First-principles data

formula & space group & case & experiment & method & average volume per atom [Å³ per atom] \\
\hline
Nb2AsP & Cm & - & - & PET-MAD-S 1.6 (machine-learned potential) & 17 \\
In$_3$GaAs$_4$ & P-43m & - & - & DFT (PBE) & 28 \\
La$_2$MnTiO$_6$ & P4/mmm & - & - & DFT (PBEsol) & 12 \\
In$_2$Te$_5$ & I4/m & - & In2Te5 (C2/c): volume = 35.19 Å³/atom (diffraction) & DFT (PBEsol) & 33 \\
LiOsO$_3$ & R-3c & +1.5% biaxial strain in the (0001) plane & - & DFT (PBEsol) & 10 \\
WMoNi$_2$ & Pmm2 & - & - & DFT (PBEsol) & 13 \\
LuTaO4 & P-4m2 & - & LuTaO4 (P2/c): volume = 11.92 Å³/atom (diffraction) & optB88-vdW & 11 \\
wurtzite MgO & - & - & MgO (Fm-3m): volume = 9.35 Å³/atom (300 K, diffraction) & r2SCAN meta-GGA & 12 \\
simple cubic Bi & Pm-3m & - & Bi (R-3m): volume = 35.38 Å³/atom (diffraction) & PET-MAD-S 1.6 (machine-learned potential) & 34 \\
Na4PtO4 & I4/m & - & - & MACE-MPA-0 (machine-learned potential) & 14 \\
BaHgO$_2$ & R-3m & - & BaHgO2 (P6322): volume = 20.59 Å³/atom (diffraction) & DFT (PBE) & 25 \\
SnWO$_5$ & I4mm & - & - & DFT (PBE) & 19 \\
LaSc$_2$S$_4$I & P4/mmm & - & - & DFT (PBEsol) & 30 \\
Cr$_3$FeSi$_4$ & R3 & +2.4% biaxial strain in the (0001) plane & - & DFT (PBE) & 12 \\
ThNi$_2$ & P6/mmm & - & volume = 17.34 Å³/atom (diffraction) & MACE-MPA-0 (machine-learned potential) & 18 \\
SnMgO$_2$ & P4mm & - & - & SevenNet-l3i5+D3(BJ) (machine-learned potential) & 17 \\
SiGe & R-3m & +3% uniaxial strain along [11-20] & - & PET-MAD-S 1.6 (machine-learned potential) & 22 \\
RuCoIrSi$_6$ & Imm2 & - & - & DFT (PBEsol) & 14 \\
SnTi$_2$S$_6$ & P-3m1 & - & - & PBE+D3(BJ) & 20 \\
In$_3$NPAs & P3m1 & - & - & DFT (PBEsol) & 23 \\
D022 NbAl$_3$ & I4/mmm & - & - & r2SCAN meta-GGA & 16 \\
LiAgB2 & P-6m2 & at 6 GPa & - & PBE+D3 & 11 \\
CuNi3 & Pm-3m & - & - & r2SCAN meta-GGA & 11 \\
Ta2C & Fd-3m & - & Ta2C (P-3m1): volume = 13.77 Å³/atom (293 K, diffraction) & PET-OMat-S (machine-learned potential) & 14 \\
CdSnO$_3$ & R32 & +3% biaxial strain in the (11-20) plane & - & PBE+D3 & 14 \\
PdCo$_2$PtGe$_2$ & P-6m2 & - & - & DFT (PBE) & 14 \\
TaNb$_4$VN$_6$ & P-6 & +2% uniaxial strain along [1-100] & - & DFT (PBEsol) & 11 \\
Gd$_2$O$_3$ & Ia-3 & - & volume = 15.80 Å³/atom (293 K, diffraction) & MACE-MPA-0 (machine-learned potential) & 16 \\
BaAuAs & P6$_3$/mmc & - & - & DFT (PBEsol) & 27 \\
Rb$_2$KAlF$_6$ & Fm-3m & - & - & SevenNet-l3i5+D3(BJ) (machine-learned potential) & 17 \\
Li$_8$WO$_6$ & R-3 & -3% biaxial strain in the (0001) plane & - & MACE-MPA-0 (machine-learned potential) & 9 \\
CdCl2-type NiCl$_2$ & R-3m & at 1.5 GPa & NiCl2 (R-3m) at ambient pressure: volume = 20.31 Å³/atom (diffraction) & PET-OMat-S+D3(BJ) (machine-learned potential) & 18 \\